Computed values

Within GGA-PBE, an ultrathin sheet of GeBi₂Te₄ (uniaxial strain of +1.6% in the sheet plane, transverse to the shortest primitive vector) is found to have a mean electron effective mass of 0.11 electron masses.
Within GGA-PBEsol, GaB₄N₅ (R3m, rhombohedral) ((10-10) biaxial strain, ε∥ = +2%, ε⊥ = 0) (remark: doubtful) is found to have a mean electron effective mass of 0.49 electron masses.
In experiments on unstrained InGaO3 (β-Ga2O3 type, C2/m), the band gap is 3.3 eV (approximate). monoclinic InGaO3 (C2/m) (+4.5% biaxial strain in the (010) plane, other dimensions held) was studied in HSE06@PBE, where its calculated smallest direct gap equals 2.867 eV.
Within GGA-PBEsol, TaTiO₄ (Cmc2₁, orthorhombic) is found to have a net magnetic moment of 0.2 μB per atom.
SnFeCu₂S₄ (Fmm2, orthorhombic) (under biaxial strain of +1.5% in the (100) plane) was studied in PET-OMat-S (machine-learned potential), where its energy relative to the unstrained cell equals 3.335 meV/atom and its mean in-plane stress, positive in tension equals 1.740 GPa.
VNbN₂ (P3m1, trigonal) ([1-100] axis strained uniaxially by -1%) was studied in vdW-DF-cx, where its mean Fermi velocity equals 2.668 10⁵ m/s.
Within LDA, Si2SbAsTe5 (P3m1) (P3m1 order with 40% unlike pairs) (remark: doubtful: it includes the strain energy of another functional's geometry) is found to have an energy relative to the P3m1 order with 20% unlike pairs of -7.098 meV/atom.
When unstrained Cs2HgO2 (I4/mmm) is measured, the volume is 27.46 Å³/atom (diffraction). Cs2HgO2 (I4/mmm) (-2% biaxial strain in the (001) plane) was studied in PET-MAD-S 1.6 (machine-learned potential), where its volume equals 28 Å³ per atom.